Simulation summary

cubic Cr5Co7Ga4 [P-43m], double counting: fixed, kelvin: 600 by PBEsol+DMFT at 600 K with a fixed double counting, paramagnetic -> PM-state E_gap (DMFT) 0.0 eV, ratio of the DMFT effective mass to the band mass 2.90, DMFT Sommerfeld coefficient per mole of formula units 300.6 mJ/(mol K²), long-time local moment from DMFT 1.90 μ_B, DMFT local moment μ_loc (instantaneous) 2.69 μ_B
tetragonal yttrium(III) selenide [P42/nmc] by r2SCAN+rVV10 -> magnetization M 0.00 μ_B/atom
triclinic MgSc2SiSe6 [P-1] by r2SCAN+rVV10 -> V/N 23.4 Å³/atom
KNaTiF6 [Pnma] by r2SCAN -> computed band gap E_g 5.51 eV
Mn2GaSi [P4mm] by r2SCAN -> formation energy per atom -0.20 eV atom⁻¹
orthorhombic LaMnFeCrN4 [Pmm2] by r2SCAN -> maximum atomic magnetic moment μ_max 3.14 μ_B, spontaneous magnetization 0.00 T, modulus of the electron spin polarization P(E_F) 0.00 %, min(E_non-FM) − E_FM -99 meV per magnetic atom
B4 magnesium sulfide by r2SCAN+rVV10 -> ρ_calc 2.08 g/cm3, cohesive energy (E_coh) 4.10 eV atom⁻¹ [experiment: MgS (Fm-3m): density = 2.68 g/cm³ (pycnometry), cohesive energy = 4.04 eV per atom (with the zero-point energy taken out)]
orthorhombic BiSc3O6 [Pcca] by r2SCAN+rVV10 -> V/N 13.0 Å³/atom
triclinic Zr2SiO6 [P-1] by r2SCAN -> magnetization M 0.00 μ_B/atom
trigonal In7Si2 [P-3m1] by PET-MAD, harmonic, on a structure that the potential relaxed and DFT didn't -> wavenumber of the lowest-lying q = 0 optical phonon computed with an ML potential (negative for an unstable mode) 3 1/cm, ω_max(Γ) (MLIP, no LO-TO splitting) 524 1/cm, MLIP-predicted frequency of the softest cell-doubling mode (negative for an unstable mode) -31 1/cm, largest imaginary phonon frequency from a machine-learning potential (given as negative, 0 if none) -31 1/cm, maximum phonon frequency (machine-learning potential) 524 1/cm
YRhWO6 [P-1] by r2SCAN -> V/N 12.2 Å³/atom
monoclinic Cu2CdMnIn2O6 [Pm] by r2SCAN+U -> V/N 14.1 Å³/atom